Simulation summary

compound, symmetry, case, functional, result, expt.
barium gadolinium indium selenide Ba2GdInSe5, Cmc2_1, -, PBEsol, unit-cell parameter a 4.260 Å; unit-cell edge length b 18.653 Å; c 13.150 Å, "a = 4.269, b = 18.79, c = 13.269 Å (153 K, diffraction, on the paper's own axes)"
fluorite-type AuGa2, -, -, OFR2, atomic volume 19 Å3/atom, volume 18.57 Å³/atom (diffraction)
layered perovskite Sr2RuO4, I4/mmm, -, r²SCANh, Debye temp. 503 K, "Debye temperature 410 K (calorimetric, T^3 term of the specific heat)"
matlockite-type SrClF, P4/nmm, -, RPBE, shear modulus (isotropic average) 17.8 GPa; aggregate Young's modulus 46.2 GPa; polycrystalline Poisson's ratio ν 0.297; elastic stiffness c11 68.6 GPa; elastic stiffness c12 20.8 GPa; elastic stiffness c13 29.8 GPa, "C11 93.8 GPa (ultrasonic and Brillouin scattering), C12 29.6 GPa (ultrasonic and Brillouin scattering)"
C49 ZrSi2, -, -, vdW-DF3-opt2, atomic volume 17 Å3/atom, volume 16.79 Å³/atom (diffraction)
Nowotny–Juza LiZnN, -, based on the r2SCAN crystal structure, HISS, theoretical minimum vertical gap between the valence and conduction bands 2.67 eV, band gap 1.98 eV (photoacoustic spectroscopy)
AuI, P42/ncm, -, PBE, atomic volume 39 Å3/atom, volume 32.48 Å³/atom (diffraction)
TbFeO3, Pnma, -, HSE06, unit-cell parameter a 5.594 Å; unit-cell edge length b 7.624 Å; c 5.292 Å, "a = 5.33, b = 5.6, c = 7.65 Å (orthorhombic perovskite, single crystal, 300 K, Pbnm setting, x-ray diffraction, on the paper's own axes)"
In2Te3, Imm2, -, "HSE06, corrected for spin-orbit coupling", ΔHf -0.4 eV atom⁻¹, In2Te3 (F-43m): formation enthalpy -45.8 kcal/mol (298 K)
L12 ZrRh3, Pm-3m, -, HSEsol, unit-cell parameter a 3.880 Å, a = 3.926 Å (Cu3Au type)
α-Ti, -, -, revTPSS, longitudinal acoustic velocity (vL) 6.38 km/s; shear sound velocity 3.34 km/s; Debye temp. 433 K, "longitudinal speed of sound 6130 m/s (293 K), transverse speed of sound 3182 m/s (293 K), Debye temperature 430 K (approximate value)"
tetragonal BiOBr, P4/nmm, -, r²SCAN, highest zone-centre mode frequency (LO/TO splitting included) 522 cm-1, -
TaFe2, P63/mmc, -, PBEsol, c 7.734 Å, "a = 4.81, c = 7.86 Å (C14)"
lanthanum lutetium selenide La3LuSe6, Pnnm, using the r2SCAN-rVV10 relaxed structure, B3LYP, theoretical minimum vertical gap between the valence and conduction bands 1.54 eV, "band gap 1.26 eV (powder, diffuse reflectance)"
delafossite LaCuO2, R-3m, -, PBE0, unit-cell parameter a 3.835 Å; c 17.029 Å, "a = 3.83, c = 17.1 Å (diffraction)"
potassium niobium oxide KNb3O8, Cmcm, -, vdW-DF-cx, ΔHf -2.7 eV atom⁻¹, -
InF3, R-3c, -, vdW-DF-cx, ΔHf -2.5 eV atom⁻¹, formation enthalpy -1189.9 kJ/mol (298 K)
cadmium oxide CdO, Fm-3m, -, r²SCAN, unit-cell parameter a 4.708 Å, a = 4.694 Å (298 K)
anglesite (PbSO4), Pnma, -, MS2, ΔHf -1.4 eV atom⁻¹, "formation enthalpy -919.94 kJ/mol (anglesite, 298 K)"
kagome-staircase Ni3V2O8, -, -, HSE06, theoretical E_gap 4.0 eV, "band gap 2.29 eV (Kagome staircase, single crystal, 300 K, optical absorption)"
CsCl-type LuPd, -, -, optB86b-vdW, unit-cell parameter a 3.410 Å, a = 3.415 Å (CsCl type)
ZnSeO3, Pbca, -, HSE06, atomic volume 14 Å3/atom, volume 13.40 Å³/atom (diffraction)
C15 HoRh2, -, -, HSEsol, ΔHf -0.9 eV atom⁻¹, -
filled skutterudite LaFe4Sb12, -, -, PBE0, bulk modulus K 65 GPa, "bulk modulus 88.9 GPa (polycrystal, experimental value quoted from Recknagel et al.)"